Calculated properties

Mo2C in Pbcn by DFT-r2SCAN => mean density of states in a window of roughly ±0.4 eV centred on EF 0.546 states/eV per atom
Mg2CdCaTe4 in Cm, No. 8 by DFT-PBEsol => θD^el 132.1 K
CrNaO2 in R-3m, No. 166, at 10 GPa by DFT-PBEsol => theoretical band gap Eg 0.00 eV
HfSTe, sheet, +2.25% biaxial strain in its plane by PET-MAD-S 1.6+D3(BJ) (machine-learned potential) => lowest q = 0 optical phonon frequency ν_opt (minus sign if imaginary) 66.05 1/cm
Mg2ScTaO6 in P4/mmm, No. 123 by DFT-r2SCAN => average volume per atom 12.5 Å^3/atom
β-silicon nitride in P63/m, No. 176, +1.5% shear strain between [11-20] and [1-100] by HSE06@PBE => theoretical band gap Eg 5.71 eV [observed: unstrained Si3N4 (amorphous): band gap = 5.0 eV (stoichiometric)]
HfZrS3Se in P3m1, No. 156 by DFT (LDA) => enthalpy of formation -1.71 eV/atom
V6GaPb in Pm-3 by DFT-PBE => enthalpy of formation 0.05 eV/atom
HfNiGe in F-43m, No. 216, on the lattice of HfNiSn by DFT-PBEsol => bulk modulus 88 GPa
MgZnSn2O6 in R3, No. 146, -1% biaxial strain in the (0001) plane by PET-OMat-S (machine-learned potential) => strain energy per atom 2.488 meV per atom, average in-plane stress (σxx + σyy)/2 (tensile > 0) -3.337 GPa
GaAlAs2 in P3m1, No. 156 by DFT-PBEsol => second-order elastic constant C33 150.2 GPa, second-order elastic constant C44 32.26 GPa, Poisson's ratio νH in the Hill approximation 0.262, HV (empirical estimate) 6.043 GPa, vL (polycrystal) 5.261 km/s, shear sound speed (polycrystalline) 2.987 km/s
C40 tantalum disilicide in P6222, No. 180 by DFT-PBEsol => lattice parameter a 4.770 Å, c-axis lattice parameter 6.563 Å, D_calc 9.136 g/cm3, mean nearest-neighbour (NN) spacing 2.569 Å [observed: a = 4.773, c = 6.552 Å (CrSi2 type), density = 9140 kg/m³, or 9.14 g/cm³ (C40)]
beta-quartz silica by PBEsol+D3(BJ) => average volume per atom 13.7 Å^3/atom [observed: volume = 13.23 Å³/atom (diffraction)]
ScMn6Ge6 in P6/mmm, No. 191, +3% uniaxial strain along [1-100] by DFT-PBEsol => net magnetization 0.89 μ_B/atom
BaHI (barium hydride iodide) in P4/nmm, No. 129, +1.12% shear strain between [100] and [001] by DFT (LDA) => mh* (harmonic average over directions) 0.651 m_e, strain energy per atom 0.211 meV per atom, shear stress 0.232 GPa
TaReS3Te in P3m1, No. 156 by DFT (LDA) => mean density of states in a window of roughly ±0.2 eV centred on EF 0.944 states/eV per atom